Simulation summary

Compound	Symmetry	Case	Functional	Result	lab value
Ag3PO4	P-43n	-	MS2	volume 13.6 A^3/atom	volume = 13.68 Å³/atom (diffraction)
1T-vanadium(IV) selenide	-	-	rev-vdW-DF2	volume 19.7 A^3/atom	-
disilicon dinitride oxide	#36	-	revPBE+D3	shear modulus of a randomly oriented polycrystal 92.0 GPa; tensile modulus (isotropic) 209 GPa; isotropic Poisson's ratio 0.138; elastic stiffness c11 256 GPa; elastic stiffness c12 36.4 GPa; elastic stiffness c13 26.6 GPa	shear modulus = 92 GPa (ceramic, hot-pressed), Young's modulus = 230 GPa (ceramic, extrapolated to zero porosity, MgO additive, ultrasonic phase comparison), Poisson's ratio = 0.2 (polycrystal, 100% dense, ultrasonic pulse-echo overlap and resonance)
KAl3(SO4)2(OH)6	R-3m	-	HSEsol	volume 9.2 A^3/atom	volume = 9.32 Å³/atom (diffraction)
rock-salt TmAs	Fm-3m	-	SCAN	formation energy per atom -1.68 eV per atom	formation enthalpy = -72.8 kcal/mol (NaCl structure)
Cu2PbO2	#15	geometry optimized with r2SCAN	HISS	calculated minimum vertical gap between the valence and conduction bands 2.24 eV	band gap = 1.7 eV (powder, optical measurement)
columbite magnesium metaniobate	-	-	r²SCANh	high-frequency dielectric constant 4.35	-
BeTe	F-43m	-	r²SCAN+D4	volume 22.4 A^3/atom	-
Mn2O3	Pbca	-	r²SCAN	volume 10.5 A^3/atom	volume = 10.44 Å³/atom (diffraction)
Hg3Cs2S4	#72	-	AM05	volume 29.9 A^3/atom	volume = 29.19 Å³/atom (293 K, diffraction)
c-trizirconium tetranitride	-	-	r²SCANh	calculated minimum vertical gap between the valence and conduction bands 1.59 eV	band gap = 1.6 eV (cubic Th3P4 type, direct; spectroscopy combined with theory, soft X-ray spectroscopy)
AlB2-type HfB2	P6/mmm	-	r²SCAN	bulk modulus B_0 262 GPa	bulk modulus = 222 GPa